Calculated properties

Ta3HfC4 [P-3m1] | r2SCAN | net magnetic moment μ: 0.00 μB/atom
AlO2H [R3m] | r2SCAN (remark: without LO-TO splitting) | highest optical phonon frequency at Γ: 2538 1/cm [measured: AlO2H (boehmite, orthorhombic, Cmc21): highest zone-centre phonon = 3290 cm⁻¹ (powder, 300 K, FTIR)]
MnS [P63/mmc] | r2SCAN+U | calculated minimum direct band gap: 2.70 eV
AlBe3CuO5 [P3m1], temperature: 300, grain: 20 | Boltzmann equation in r2SCAN+U | κl,avg (300 K, phonon BTE, r2SCAN+U): 83.87 W/m·K | lowest directional κL at 300 K (r2SCAN+U, phonon BTE): 30.45 W/m·K | r2SCAN+U Boltzmann-transport phonon thermal conductivity anisotropy factor (highest/lowest direction) at T = 300 K: 3.63 | r2SCAN+U BTE mode-averaged phonon linewidth normalized by frequency at 300 K: 0.48 % | relative contribution of phonon coherences to the lattice thermal conductivity at 300 K (BTE, r2SCAN+U): 0.24 % | mean phonon thermal conductivity κph at 300 K and 20 nm grain size calculated using r2SCAN with a Hubbard U correction: 22.6 W/m·K
IrTcSi3 [P-4c2] | r2SCAN | crystallographic density Dx: 8.82 g/cm³ | formation energy ΔEcp relative to the most competing phases: 58 meV/atom | E_coh: 6.06 eV per atom
Be2AcSmO5 [C2], (31-1)-oriented surface | r2SCAN | surface energy γ: 1.23 J m-2
Al3Mo4Ge5 [P1] | revTPSS | crystallographic density Dx: 7.75 g/cm³ | D(EF): 0.59 per eV per atom
HgCuZr2Hf2 [P4/mmm] | r2SCAN | crystallographic density Dx: 10.92 g/cm³ | formation energy ΔEcp relative to the most competing phases: 8 meV/atom | E_coh: 4.92 eV per atom | D(EF): 0.67 per eV per atom
B3F13O2 [C2] | r2SCAN+rVV10 | formation energy: -2.01 eV per atom
Ga4Zr3O12 [P4/nbm] | HSE06 | calculated minimum direct band gap: 5.25 eV | calculated Eg (with SOC): 5.25 eV
LiZrPtGa [F-43m] | HSE06 | calculated minimum direct band gap: 2.36 eV | crystallographic density Dx: 9.66 g/cm³
SrNbO3 [Imma] | r2SCAN, from the optical spectrum | plasma frequency of the Drude term: 4.69 eV